Task: estimate the PBEsol result for tetragonal SrNbPO2 (space group No. 123).
Answer: density of states within about 0.2 eV of the Fermi energy 0.117 states/eV per atom

Q: What does rVV10 give for monoclinic NbWMoS6 (space group No. 8) (in the NbWMoSe6 lattice)?
A: The density of states within about 0.2 eV of the Fermi energy is 0.285 states/eV per atom.

Task: estimate the SOGGA result for hexagonal Mn3Ge (space group No. 194) (at a pressure of 8 GPa).
Answer: density of states within about 0.2 eV of the Fermi energy 1.293 states/eV per atom, spin polarisation near the Fermi level 54.55 % and largest local magnetic moment (spin contribution) 1.369 μB
In experiments on Mn3Ge (D0_19, P63/mmc) at ambient pressure, the ordered moment is 2.4 μB (for Mn, 77 K, composition Mn3.4Ge).

Task: estimate the HSE06 result for cubic Ti6IrBi (space group No. 200) (at a pressure of 1.5 GPa).
Answer: density of states within about 0.2 eV of the Fermi energy 0.459 states/eV per atom

Q: What does PBEsol give for tetragonal RuNi2Pt2Pd (space group No. 123) (biaxially strained by -1% in the (001) plane)?
A: The density of states within about 0.2 eV of the Fermi energy is 1.513 states/eV per atom, the spin polarisation near the Fermi level is -36.30 %, the largest local magnetic moment (spin contribution) is 0.552 μB, the strain energy Es is 2.823 meV per atom and the mean biaxial stress (tension positive) is -3.579 GPa.

Task: estimate the r²SCAN result for SrMg6Al2 (space group P4/mmm) (+0.75% biaxial strain in the (001) plane).
Answer: density of states within about 0.2 eV of the Fermi energy 0.348 states/eV per atom, strain energy Es 0.619 meV per atom and mean biaxial stress (tension positive) 0.403 GPa

Task: estimate the LDA (VWN) result for trigonal LaYZn2Ga2 (space group No. 164).
Answer: density of states within about 0.2 eV of the Fermi energy 0.529 states/eV per atom

Task: estimate the WC result for hexagonal MnNi6Zn (space group No. 187) (uniaxial strain ε = -3.6% along [1-100]).
Answer: density of states within about 0.2 eV of the Fermi energy 0.999 states/eV per atom, spin polarisation near the Fermi level -35.55 % and largest local magnetic moment (spin contribution) 3.054 μB

Task: estimate the r²SCAN result for RuPd3Ge4 (space group Pm) (+1% biaxial strain in the (001) plane).
Answer: density of states within about 0.2 eV of the Fermi energy 0.358 states/eV per atom, strain energy Es 1.963 meV per atom and mean biaxial stress (tension positive) 2.052 GPa

Task: estimate the r²SCAN result for orthorhombic Ti2TaAl3 (space group No. 65) (uniaxial strain ε = -1.2% along [100]).
Answer: density of states within about 0.2 eV of the Fermi energy 0.601 states/eV per atom, strain energy Es 0.981 meV per atom and uniaxial tensile stress (negative in compression) -1.470 GPa

Task: estimate the HISS result for hexagonal V4ZnAlC2 (space group No. 187) (uniaxial strain ε = +1% along [1-100]).
Answer: density of states within about 0.2 eV of the Fermi energy 0.458 states/eV per atom, strain energy Es 1.123 meV per atom and uniaxial tensile stress (negative in compression) 2.840 GPa

Q: What does revTPSS give for tetragonal YNi2B2C (space group No. 139) (+3% shear deformation between [001] and [100])?
A: The density of states within about 0.2 eV of the Fermi energy is 0.500 states/eV per atom.

Q: What does HSE06 give for tetragonal Y2HgAl (space group No. 123) (in the Y2ZnAl lattice)?
A: The density of states within about 0.2 eV of the Fermi energy is 0.311 states/eV per atom and the mean Fermi velocity ⟨vF⟩ is 5.919 10⁵ m/s.

Task: estimate the MS2 result for orthorhombic NiPt (space group No. 38).
Answer: density of states within about 0.2 eV of the Fermi energy 0.616 states/eV per atom, spin polarisation near the Fermi level -41.93 % and largest local magnetic moment (spin contribution) 1.112 μB
Experimentally, Ni0.5Pt0.5 (alloy, Fm-3m) has an ordered moment of 0.28 μB (for Ni, magnetic diffuse neutron scattering).

Q: What does r2SCAN+D3(BJ) give for monoclinic AsSb (space group No. 12)?
A: The density of states within about 0.2 eV of the Fermi energy is 0.070 states/eV per atom.

Q: What does HSE06 give for tetragonal Ca2FePbO6 (space group No. 87) (remark: not the ground state)?
A: The density of states within about 0.2 eV of the Fermi energy is 0.065 states/eV per atom, the spin polarisation near the Fermi level is 84.39 % and the largest local magnetic moment (spin contribution) is 3.444 μB.

Task: estimate the r²SCAN result for orthorhombic V6MoFe (space group No. 65).
Answer: density of states within about 0.2 eV of the Fermi energy 1.046 states/eV per atom and E − E(P4/mmm) -3.44 meV per atom

Q: What does HSE06 give for rhombohedral Mg2Ir3Ga (space group No. 166)?
A: The density of states within about 0.2 eV of the Fermi energy is 0.549 states/eV per atom, the GH is 54.51 GPa, the Young's modulus (Voigt–Reuss–Hill average) is 148.4 GPa, the elastic constant C11 is 269.4 GPa, the elastic constant C12 is 173.4 GPa and the elastic constant C13 is 108.6 GPa.

Task: estimate the HSE06 result for Y3Pd2In3 (space group P-62m) (-2.4% biaxial strain in the (0001) plane, other dimensions held).
Answer: density of states within about 0.2 eV of the Fermi energy 0.480 states/eV per atom, strain energy Es 16.49 meV per atom and mean biaxial stress (tension positive) -5.105 GPa

Task: estimate the v2-sregTM result for tetragonal Ba2Mg4GaSn3 (space group No. 115).
Answer: density of states within about 0.2 eV of the Fermi energy 0.384 states/eV per atom

Q: What does LAK give for LuYMg6 (space group P4/mmm) (on the lattice of LuYIn6) (remark: doubtful)?
A: The density of states within about 0.2 eV of the Fermi energy is 0.728 states/eV per atom.

Task: estimate the rev-vdW-DF2 result for hexagonal ZrTe2 (space group No. 186).
Answer: density of states within about 0.2 eV of the Fermi energy 0.353 states/eV per atom

Task: estimate the HSE06 result for tetragonal Y2AgCd (space group No. 123) (biaxially strained by +1.2% in the (001) plane).
Answer: density of states within about 0.2 eV of the Fermi energy 0.560 states/eV per atom and mean Fermi velocity ⟨vF⟩ 5.594 10⁵ m/s

Q: What does BEEF-vdW give for monoclinic SnAu2SbBi2 (space group No. 8)?
A: The density of states within about 0.2 eV of the Fermi energy is 0.409 states/eV per atom.

Q: What does optB88-vdW give for tetragonal Mg4Pd3In (space group No. 123) (uniaxial strain ∥ [001]: +2.4%, transverse dimensions constant)?
A: The density of states within about 0.2 eV of the Fermi energy is 0.320 states/eV per atom.

Task: estimate the BLYP result for tetragonal La2Ir3RhGe4 (space group No. 115) (at a pressure of 10 GPa) (remark: doubtful: the k-mesh, or the interpolation on it, may be too coarse).
Answer: density of states within about 0.2 eV of the Fermi energy 0.546 states/eV per atom

Task: estimate the HSE06 result for tetragonal Ba5AuZn4 (space group No. 123) (uniaxial strain ∥ [100]: +1.5%, transverse dimensions constant).
Answer: density of states within about 0.2 eV of the Fermi energy 0.815 states/eV per atom, strain energy Es 1.084 meV per atom and uniaxial tensile stress (negative in compression) 0.575 GPa

Q: What does r2SCAN+SOC give for trigonal Pb7Bi2 (space group No. 162) ((0001) biaxial strain, ε∥ = -2.4%, ε⊥ = 0) (remark: doubtful: the k-mesh, or the interpolation on it, may be too coarse)?
A: The density of states within about 0.2 eV of the Fermi energy is 0.633 states/eV per atom, the strain energy Es is 11.45 meV per atom and the mean biaxial stress (tension positive) is -2.574 GPa.

Task: estimate the WC result for tetragonal Fe3Pt2 (space group No. 139).
Answer: density of states within about 0.2 eV of the Fermi energy 0.921 states/eV per atom, spin polarisation near the Fermi level -13.94 % and largest local magnetic moment (spin contribution) 2.752 μB

Task: estimate the r²SCAN result for trigonal BaEuIrZn6 (space group No. 156).
Answer: density of states within about 0.2 eV of the Fermi energy 0.543 states/eV per atom, spin polarisation near the Fermi level 19.66 % and largest local magnetic moment (spin contribution) 6.883 μB

Task: estimate the LAK result for hexagonal Hf3PdCoAgAl3 (space group No. 174).
Answer: density of states within about 0.2 eV of the Fermi energy 0.388 states/eV per atom

Task: estimate the optPBE-vdW result for monoclinic ordered La2Rh2Al0.5In0.5 (space group No. 12).
Answer: density of states within about 0.2 eV of the Fermi energy 0.829 states/eV per atom